Simulation summary

HSE06@PBE run on KSnAs (P63mc), -2% biaxial strain in the (10-10) plane finished: calculated VBM–CBM gap = 0.69 eV; vs lab value: unstrained KSnAs (P63mc): band gap 0.65 eV (powder, diffuse reflectance)
r2SCAN meta-GGA run on V3NiN (Pm-3m), on the lattice of V3PtN finished: calculated VBM–CBM gap = 0.00 eV
HSE06 hybrid DFT run on trigonal BaSi2 finished: calculated VBM–CBM gap = 0.00 eV; vs lab value: BaSi2 (Pnma): band gap 1.24 eV (diffuse reflectance)
PBEsol+DMFT run on Ni2CuAl5 (P2) finished: calculated VBM–CBM gap = 0.00 eV